Q: What does SevenNet-l3i5+D3(BJ) (machine-learned potential) give for Zn2Hg2S3Se (space group Pmm2)?
A: The average volume per atom is 23.3 Å³/atom.

Experimentally, Si (Fd-3m) has a volume of 20.02 Å³/atom (diffraction).
Q: What does LAK give for β-tin elemental silicon?
A: The average volume per atom is 14.9 Å³/atom.

Task: estimate the PET-OMat-S (machine-learned potential) result for trigonal Ag-Al compound Ag2Al3 (space group P-3m1).
Answer: average volume per atom 18.3 Å³/atom

Q: What does GGA-PBEsol give for CuPt-ordered Ga0.5Al0.5As (space group R3m) (at 1.5 gigapascals)?
A: The average volume per atom is 22.4 Å³/atom.